formula	symmetry	system	method	result	expt.
CsB3O5	P212121	on the r2SCAN structure	LC-ωPBE	calculated band gap 12.81 eV	optical gap = 7.42 eV (absorption edge)
H4B2O4	P21/c	on the r2SCAN+rVV10 structure	RPA	formation energy -1.42 eV per atom	H4B2O4 (phase not stated): formation enthalpy = -335.6 kcal/mol (single crystal, 298 K, reaction calorimetry)
MnP-type PdGe	Pnma	-	OFR2	volume 15.9 Å³ per atom	volume = 15.75 Å³/atom (diffraction)
Al2MgO4 spinel	Fd-3m	-	vdW-DF3-opt2	longitudinal speed of sound 9.56 km/s; transverse speed of sound 5.33 km/s; Debye temperature 819 K	longitudinal speed of sound = 9.785 km/s (spinel, 298 K, zero-pressure intercept of fit to high-pressure data, sideband fluorescence), transverse speed of sound = 5.502 km/s (spinel, single crystal, 298 K, natural ordered spinel, isotropic average from single-crystal elastic constants, resonant ultrasound), Debye temperature = 861.4 K (spinel, single crystal, 298 K, from elastic constants, Hill average from single-crystal elastic constants)
MgNi3C	Pm-3m	-	DFT-LDA	net magnetic moment 0.00 μB per atom	-
beta-NaFeO2-type GaLiS2	-	on the r2SCAN structure	B3LYP	calculated least direct gap 4.54 eV	band gap = 4.15 eV (orthorhombic Pna21, single crystal, optical absorption)
AlB2-type B2Lu	-	-	PBE0	lattice constant a 3.237 Å; lattice constant c 3.701 Å	a = 3.244 Å (AlB2 type)
kagome Fe3Sn2	-	-	vdW-DF3-opt2	spin moment of Fe 2.11 μB	ordered moment = 2.02 μB (rhombohedral, for Fe, 4.2 K)